First-principles data

Q: What does MACE-MPA-0 (machine-learned potential) give for In3Sc2P5 (space group R-3m) (remark: without LO-TO splitting)?
A: The top optical phonon is 272 cm-1.

Task: estimate the SCAN+rVV10 result for Ba2FeZnN (space group P4/mmm) (remark: not the ground state; doubtful).
Answer: volume 23.4 Å³/atom

Experiment gives unstrained CdF2 (Fm-3m) a volume of 13.03 Å³/atom (diffraction).
Task: estimate the SevenNet-l3i5+D3(BJ) (machine-learned potential) result for CdF2 (space group Pnma) (+3% biaxial strain in the (010) plane).
Answer: volume 12.8 Å³/atom

Task: estimate the r2SCAN result for CoPtCuAl6 (space group P4mm).
Answer: density 5.524 g/cm³, mean distance to the nearest neighbour 2.481 Å, lattice constant a 4.171 Å, lattice constant c 8.286 Å and mean distance from the Co site to its 10 nearest neighbours 2.509 Å

Q: What does PBEsol give for Pb4MgS5 (space group I4) (remark: without LO-TO splitting)?
A: The top optical phonon is 238 cm-1.

Task: estimate the r2SCAN+D3(BJ) result for 2H-NbS2 (space group P63/mmc) (+2.25% biaxial strain in the (0001) plane, other dimensions held).
Answer: mean distance to the nearest neighbour 2.490 Å, shortest distance from S to its first shell of neighbours 2.490 Å and longest distance from S to its first shell of neighbours 2.490 Å

Task: estimate the r2SCAN result for Mn2FePb3 (space group Cmmm) (remark: doubtful).
Answer: energy of formation 0.15 eV/atom

Q: What does r2SCAN give for YSnGe (space group P6_3/mmc)?
A: The volume is 24.8 Å³/atom.

Task: estimate the PBEsol result for Ge5SnS5Se (space group P3m1) (under biaxial strain of -1.5% in the (10-10) plane).
Answer: lattice constant c 19.04 Å

Task: estimate the SOGGA result for PdCuSn6 (space group P-1).
Answer: theoretical band gap 0.00 eV

Task: estimate the optB88-vdW result for Li4NI (space group P4/nmm).
Answer: theoretical smallest direct gap 0.524 eV

Task: estimate the HSE06 result for Li3ScAs2 (space group P-3m1).
Answer: theoretical smallest direct gap 1.353 eV, shear modulus (Hill average) 51.00 GPa, Young's modulus (Hill average) 120.2 GPa, elastic constant C11 138.2 GPa, elastic constant C12 32.68 GPa and elastic constant C13 24.00 GPa

Q: What does r2SCAN+SOC give for Ti5Mo4 (space group P-3m1) (under biaxial strain of +2.4% in the (10-10) plane)?
A: The density of states within about 0.2 eV of the Fermi level is 1.170 states/eV per atom.

Q: What does r2SCAN give for Sr2HgAsSb (space group Cmc21)?
A: The volume is 31.4 Å³/atom.

Task: estimate the MEAM (force field) result for CoPd (space group Pmma) (+3% biaxial strain in the (001) plane).
Answer: volume 13.4 Å³/atom

Q: What does r2SCAN give for LaTaO4 (space group I4_1/a) (at a pressure of 15 GPa)?
A: The mean electron mass is 1.78 m_e.

Q: What does PBEsol give for Mn2RuGaN (space group P4/mmm)?
A: The energy of formation is -0.30 eV/atom.

Task: estimate the r2SCAN+D4 result for C22H12S2 (space group P21).
Answer: theoretical smallest direct gap 1.631 eV

Task: estimate the M06-SX result for W3Mo2Ru3 (space group Pm) (at a pressure of 20 GPa).
Answer: theoretical band gap 0.00 eV

Q: What does HSE06 give for La6Bi3PSe2 (space group C2/m)?
A: The theoretical band gap is 0.00 eV.

Q: What does PBEsol give for Mo2RhCo (space group P4/mmm) (remark: without LO-TO splitting)?
A: The top optical phonon is 238 cm-1.

Q: What does MACE-MPA-0 (machine-learned potential) give for Fe3Co3Pt2 (space group P4mm)?
A: The elastic constant C44 is 107.5 GPa, the Poisson's ratio (Hill average) is 0.348, the longitudinal speed of sound in a polycrystal is 4.903 km/s, the transverse speed of sound in a polycrystal is 2.369 km/s and the elastic Debye temperature is 339.8 K.

Task: estimate the rev-vdW-DF2 result for InGeTe3 (space group P-31m) (remark: doubtful: the gap is so narrow that the bands may be inverted).
Answer: mean electron mass 0.11 m_e

Q: What does LDA give for Hg3SeTe2 (space group I-4m2)?
A: The volume is 31.7 Å³/atom.